DFT results

Task: estimate the r²SCAN result for L10 PtCo.
Answer: length of lattice vector a 2.674 Å, cell parameter along the c axis 3.730 Å, theoretical density 15.81 g cm⁻³ and average distance from each atom to its closest neighbor 2.656 Å
Measurements on it find a = 2.691, c = 3.684 Å (diffraction). Measurements on PtCo (phase not stated) find a density of 15.74 g/cm³ (annealed, partially ordered).

Task: estimate the r2SCAN+D3(BJ) result for Y$_{3}$N$_{2}$ in R$\bar{3}$m, no. 166.
Answer: length of lattice vector a 3.473 Å, cell parameter along the c axis 26.25 Å, theoretical density 5.356 g cm⁻³ and average distance from each atom to its closest neighbor 2.390 Å

Q: What does r²SCAN give for AlGaPt$_{2}$Sr in I$\bar{4}$m2, no. 119?
A: The length of lattice vector a is 4.230 Å, the cell parameter along the c axis is 11.14 Å, the theoretical density is 9.572 g cm⁻³ and the average distance from each atom to its closest neighbor is 2.686 Å.

Task: estimate the r²SCAN result for N$_{2}$H$_{8}$AtCl in F$\bar{4}$3m, no. 216 (pressure: 1.5 GPa).
Answer: length of lattice vector a 8.185 Å, theoretical density 3.410 g cm⁻³, average distance from each atom to its closest neighbor 1.278 Å, shortest H–neighbor distance in the first coordination shell 1.031 Å, longest H bond length in the first coordination shell 1.031 Å and change in cell volume -6.721 %

Q: What does r²SCAN give for AlIn$_{4}$Sb$_{3}$P$_{2}$ in Cm, no. 8 (-0.5% biaxial strain parallel to (001))?
A: The length of lattice vector a is 22.60 Å, the b-axis lattice constant is 4.379 Å, the cell parameter along the c axis is 6.236 Å, the theoretical density is 5.100 g cm⁻³, the average distance from each atom to its closest neighbor is 2.577 Å and the shortest Al–neighbor distance in the first coordination shell is 2.364 Å.

Task: estimate the r²SCAN result for Mg$_{2}$STe in I$\bar{4}$2d, no. 122 (pressure: 3 GPa).
Answer: length of lattice vector a 5.954 Å, cell parameter along the c axis 11.77 Å, theoretical density 3.314 g cm⁻³, average distance from each atom to its closest neighbor 2.501 Å, shortest Te–neighbor distance in the first coordination shell 2.730 Å and longest Te bond length in the first coordination shell 2.730 Å

Q: What does HSE give for TaLaBa$_{2}$O$_{6}$ in R$\bar{3}$, no. 148?
A: The length of lattice vector a is 6.141 Å, the cell parameter along the c axis is 14.79 Å, the theoretical density is 7.120 g cm⁻³, the average distance from each atom to its closest neighbor is 2.179 Å, the shortest Ba–neighbor distance in the first coordination shell is 2.707 Å and the longest Ba bond length in the first coordination shell is 2.707 Å.

Task: estimate the GGA-PBEsol result for Pb$_{2}$MgS$_{2}$Se in I4/mmm, no. 139 (pressure: 4 GPa).
Answer: length of lattice vector a 4.012 Å, cell parameter along the c axis 16.90 Å, theoretical density 7.105 g cm⁻³, average distance from each atom to its closest neighbor 2.685 Å, shortest Mg–neighbor distance in the first coordination shell 2.528 Å and longest Mg bond length in the first coordination shell 2.837 Å

Task: estimate the r²SCAN result for Sr$_{4}$As$_{2}$ClBr in P2/m, no. 10.
Answer: length of lattice vector a 7.718 Å, b-axis lattice constant 4.534 Å, cell parameter along the c axis 7.853 Å, theoretical density 3.955 g cm⁻³, average distance from each atom to its closest neighbor 3.120 Å and β angle of the conventional unit cell 109.8 °

Q: What does r2SCAN+rVV10 give for PtSn$_{2}$S$_{3}$Se$_{3}$ in Cm, no. 8 (+2% biaxial strain parallel to (001))?
A: The length of lattice vector a is 19.50 Å, the b-axis lattice constant is 3.777 Å, the cell parameter along the c axis is 5.748 Å, the theoretical density is 6.007 g cm⁻³, the average distance from each atom to its closest neighbor is 2.539 Å and the shortest Sn–neighbor distance in the first coordination shell is 2.593 Å.

Task: estimate the r²SCAN result for InAlPSb in R3m.
Answer: length of lattice vector a 4.255 Å, cell parameter along the c axis 42.00 Å, theoretical density 4.456 g cm⁻³, average distance from each atom to its closest neighbor 2.539 Å, shortest Sb–neighbor distance in the first coordination shell 2.634 Å and longest Sb bond length in the first coordination shell 2.814 Å

Task: estimate the r²SCAN result for lead diselenide in I4/mcm, no. 140.
Answer: length of lattice vector a 6.477 Å, cell parameter along the c axis 7.805 Å, theoretical density 7.408 g cm⁻³, average distance from each atom to its closest neighbor 2.653 Å, shortest Pb–neighbor distance in the first coordination shell 3.204 Å and longest Pb bond length in the first coordination shell 3.204 Å
Experimentally, PbSe2 (I4/mcm) has a = 6.427, c = 7.703 Å (powder X-ray diffraction).

Task: estimate the r²SCAN result for Zr$_{2}$YN$_{3}$ in I4/mmm, no. 139 (+0.5% biaxial strain parallel to (001)).
Answer: length of lattice vector a 3.328 Å, cell parameter along the c axis 13.98 Å, theoretical density 6.722 g cm⁻³, average distance from each atom to its closest neighbor 2.283 Å, shortest Y–neighbor distance in the first coordination shell 2.353 Å and longest Y bond length in the first coordination shell 2.395 Å

Q: What does r²SCAN give for hexagonal zinc telluride in P6$_{3}$mc, no. 186?
A: The length of lattice vector a is 4.312 Å, the cell parameter along the c axis is 7.101 Å, the theoretical density is 5.605 g cm⁻³, the average distance from each atom to its closest neighbor is 2.647 Å, the shortest Te–neighbor distance in the first coordination shell is 2.647 Å and the longest Te bond length in the first coordination shell is 2.652 Å.
When it is measured, a = 4.31, c = 7.09 Å (hexagonal high-temperature form, high-temperature form, above 430 C). When ZnTe (zincblende, F-43m) is measured, the density is 5.636 g/cm³.

Task: estimate the r²SCAN result for BaCaIr2N2 in P-4m2.
Answer: length of lattice vector a 3.747 Å, cell parameter along the c axis 7.943 Å, theoretical density 8.784 g cm⁻³ and average distance from each atom to its closest neighbor 2.161 Å

Q: What does r2SCAN+D3(BJ) give for Sb$_{4}$Se$_{3}$ in R$\bar{3}$m, no. 166 (ε_[1$\bar{1}$00] = -1%, uniaxial)?
A: The length of lattice vector a is 4.087 Å, the cell parameter along the c axis is 40.88 Å, the theoretical density is 6.062 g cm⁻³, the average distance from each atom to its closest neighbor is 2.842 Å, the shortest Se–neighbor distance in the first coordination shell is 2.801 Å and the longest Se bond length in the first coordination shell is 2.992 Å.